Simulation summary

MACE-MPA-0+D3(BJ) (machine-learned potential) gives Hg5S3Se2 (R3m) (+2% biaxial strain in the (0001) plane, other dimensions held) an energy relative to the unstrained cell of 7.257 meV/atom and a mean in-plane stress, positive in tension of 2.025 GPa.
PBE gives tetragonal ruthenium cobalt nickel silicide RuCo2Ni2Si10 (I4mm) (at 8 GPa) a density of states within about 0.4 eV of the Fermi level of 0.268 states/eV per atom.
r²SCAN predicts that orthorhombic magnesium cobalt oxide MgCo2O3 (Immm) has a largest spin moment on one atom of 2.590 μB.
PBE gives monoclinic Li4Cl3Br (C2/m) ((010) in-plane biaxial strain of +1.2%) an energy relative to the unstrained cell of 1.141 meV/atom and a mean in-plane stress, positive in tension of 0.798 GPa.
PET-OMat-S (machine-learned potential) predicts that tetragonal K3BaSe2Br (P4/mmm) has an elastic constant C44 of 3.87 GPa, a Poisson's ratio (Hill average) of 0.314, a longitudinal speed of sound in a polycrystal of 3.357 km/s, a transverse speed of sound in a polycrystal of 1.749 km/s and an elastic Debye temperature of 168.2 K.
PET-MAD-S 1.6 (machine-learned potential) gives hexagonal tantalum niobium vanadium nitride TaNbVN3 (P-6) a lowest optical phonon at the zone centre (negative if imaginary) of 201.5 cm⁻¹.
PBEsol gives tetragonal scandium aluminum nitride ScAlN2 (P4/mmm) a formation energy of -1.56 eV per atom.
LAK predicts that monoclinic titanium niobium nitride Ti4NbN5 (C2/m) ((010) in-plane biaxial strain of +2%) has a calculated band gap of 0.00 eV.
AM05 gives vacancy-ordered double perovskite Cs2SnCl6 ((001) in-plane biaxial strain of +1.5%, no out-of-plane cell relaxation) an energy relative to the unstrained cell of 0.459 meV/atom and a mean in-plane stress, positive in tension of 0.232 GPa.
PBE+D3(BJ) predicts that cubic silver aluminum sulfide AgAl5S8 (F-43m) (at 12 GPa) has a volume of 16.4 Å³ per atom.
LDA predicts that orthorhombic Ga3AlP3Sb (Pmm2) has a volume of 21.6 Å³ per atom.
GW (G0W0@PBEsol) gives InGaN2 (P-4m2) a calculated band gap of 1.14 eV. When In0.5Ga0.5N (alloy, wurtzite, P63mc) is measured, the band gap is 1.75 eV (film, 295 K, optical absorption).